rock-salt SrO (Fm-3m): theory against experiment

Lattice constant a. Calculations give 5.24 Å with revPBE, 5.134 Å with GGA-PBEsol, 5.149 Å with r²SCAN+D3(BJ), 5.154 Å with rev-vdW-DF2, 5.142 Å with SCAN, 5.066 Å with LDA, 5.155 Å with HSE, 5.196 Å with GGA-PBE, 5.151 Å with r²SCANh, 5.153 Å with PBE0, 5.165 Å with optB88-vdW, 5.169 Å with r²SCAN, 5.203 Å with B3LYP and 5.156 Å with MS2. In the lab it is 5.14 Å (rock salt, 298 K), 5.144 Å (rock-salt) and 5.16 Å (powder, X-ray diffraction).

Young's modulus. Calculations give 148 GPa with r²SCAN, 147 GPa with HSE, 143 GPa with AM05, 156 GPa with SCAN, 147.8 GPa with GGA-PBEsol, 138.4 GPa with PET-OMAD-S (machine-learned potential), 150.5 GPa with PET-MAD-S 1.6+D3(BJ) (machine-learned potential), 136.5 GPa with GGA-PBE, 143 GPa with rVV10, 150 GPa with LAK, 159 GPa with HSE06+D3, 147 GPa with PBE0, 156 GPa with HSEsol and 139.2 GPa with MACE-MPA-0 (machine-learned potential). Measurements give 146.9 GPa (240 K, Hill average of single-crystal elastic constants), 143 GPa (cubic, 293 K, polycrystal average from single-crystal data) and 142.3 GPa (300 K, Hill average of single-crystal elastic constants).

Volume. Calculations give 17.1 Å³/atom with AFQMC, 16.45 Å³/atom with PBEsol+D3(BJ), 17.04 Å³/atom with PBEsol, at 300 K with vibrations, on the crystal relaxed again in that, 16.34 Å³/atom with LDA, 18.16 Å³/atom with RPBE, 17.12 Å³/atom with HSE, 17.54 Å³/atom with GGA-PBE, 16.95 Å³/atom with OFR2, 17.16 Å³/atom with SCAN, 17.1 Å³/atom with PBE0, 17.1 Å³/atom with MACE-MPA-0+D3(BJ) (machine-learned potential), 16.84 Å³/atom with N12, 17.64 Å³/atom with LAK and 17.17 Å³/atom with r²SCAN. Measurements give 17.19 Å³/atom (298 K, diffraction) and 14.99 Å³/atom (diffraction).

Lattice thermal conductivity at 300 K. Calculations give 15.69 W/(m K) with Boltzmann equation in r²SCAN+rVV10, 13.4 W/(m K) with Boltzmann equation in r²SCAN, 11.51 W/(m K) with Boltzmann equation in PBEsol, 12.96 W/(m K) with PET-MAD-S 1.6 (machine-learned potential), 9.52 W/(m K) with PET-OMat-S (machine-learned potential), 12.17 W/(m K) with GGA-PBEsol, 37.9 W/(m K) with Slack's formula on r²SCAN's elastic constants, 13 W/(m K) with r²SCAN and 11.65 W/(m K) with Boltzmann equation in the hybrid HSE06, by the Boltzmann equation in HSE06. Measurements give 11 W/(m K) (thermal conductivity, rocksalt, 270 K), 12 W/(m K) (thermal conductivity, 300 K), 10 W/(m K) (thermal conductivity, ceramic, 298 K) and 5 W/(m K) (thermal conductivity, cubic, 293 K).

Thermal expansion at 300 K. Calculations give 11.26 10⁻⁶/K with LDA, 14 10⁻⁶/K with fully quasi-harmonic phonons in HSE06 (with r²SCAN's k-mesh correction), 14.3 10⁻⁶/K with GGA-PBE, 12.82 10⁻⁶/K with GGA-PBEsol, 12.4 10⁻⁶/K with r²SCAN, quasi-harmonic to first order, 13.1 10⁻⁶/K with first-order quasi-harmonic phonons in HSE06 (with r²SCAN's k-mesh correction), 12.75 10⁻⁶/K with PET-OMAD-S (machine-learned potential) and 13.2 10⁻⁶/K with r²SCAN. Experiment gives 13.95 10⁻⁶/K (cubic, 298 to 1473 K).

Cohesive energy. Calculations give 5.21 eV/atom with diffusion Monte Carlo, on the r²SCAN structure, 5.21 eV/atom with AFQMC, on the r²SCAN structure, 5.03 eV/atom with RPA, on the r²SCAN structure, 5.03 eV/atom with the RPA on formation and cohesion (on r²SCAN's orbitals), 5.29 eV/atom with r²SCAN, 5.21 eV/atom with AFQMC on cohesion (with the RPA's size correction), 5.18 eV/atom with diffusion Monte Carlo on cohesion (with LDA's fixed nodes), 5.22 eV/atom with AFQMC, 5.09 eV/atom with GGA-PBE and 5.44 eV/atom with r²SCAN+rVV10. Experiment gives 1002 kJ/mol, or 5.193 eV per atom (heats of formation).